Simulation summary

Formula  Symmetry  Case  Theory  Result  measured
L12 triuranium silicide  -  -  PBEsol+SOC  cell volume per atom 18.6 Å^3/atom  volume = 20.52 Å³/atom (diffraction)
Ti$_3$Ta$_2$AlC$_2$  P3m1, trigonal  -  HSE06 hybrid DFT  D(E) averaged from about 0.2 eV below to about 0.2 eV above E$_F$ 0.512 states/eV per atom  -
As$_2$SO$_2$  P1, triclinic  P1 ordering, 67% unlike pairs  GW (G0W0 from HSE06)  calculated VBM–CBM gap 4.98 eV  -
NbS2  R-3m  +3% uniaxial strain along [1-100]  OFR2  calculated VBM–CBM gap 0.00 eV  unstrained NbS2 (2H, P63/mmc): band gap = 0 eV (a metal, no gap)
LaYbSe$_2$S  Cmc2$_1$, orthorhombic  uniaxially strained by +1.5% along [010]  HSE06 hybrid DFT  cell volume per atom 25.9 Å^3/atom  -
CoOF  P41212  on the lattice of TiOF  OFR2  magnetization M 0.68 Bohr magnetons per atom  -
WMo$_2$TaO$_8$  P2/m, monoclinic  -  DFT-LDA  D(E) averaged from about 0.4 eV below to about 0.4 eV above E$_F$ 0.428 states/eV per atom  -
Mn2CoSi3  Cmmm  +4.5% uniaxial strain along [100]  DFT (PBEsol)  magnetization M 0.00 Bohr magnetons per atom  -
Ca$_4$PbBi$_2$O$_2$  Pmm2, orthorhombic  -  AM05  bulk modulus K 54 GPa  -
La$_3$Hg$_3$Bi$_4$  I$\bar{4}$3d, cubic  fixed La$_3$Au$_3$Bi$_4$ cell  HSE06 hybrid DFT  calculated VBM–CBM gap 0.00 eV  -
Li$_2$C$_2$N$_2$SeS  P1, triclinic  P1 ordering, 56% unlike pairs  DFT-LDA  calculated VBM–CBM gap 3.98 eV  -
H$_2$Zn$_2$O$_3$  P$\bar{3}$m1, trigonal  -  BEEF-vdW  bulk modulus K 40 GPa  -
Pd$_7$Al$_3$  C2/m, monoclinic  -  r2SCAN meta-GGA  formation energy from the elements -0.77 eV per atom  -
FeCoB$_2$  Amm2, orthorhombic  -  DFT (PBEsol)  magnetization M 0.18 Bohr magnetons per atom  -
Zr$_3$Ta$_4$C$_7$  R3m, rhombohedral  -  MACE-MPA-0 (machine-learned potential)  cell volume per atom 11.9 Å^3/atom  -
LiTiPb$_2$O$_6$  R3, rhombohedral  uniaxially strained by +1.5% along [1$\bar{1}$00]  SevenNet-0 (machine-learned potential)  elastic strain energy 1.099 meV atom⁻¹; applied uniaxial stress (σ > 0 for tension) 1.804 GPa  -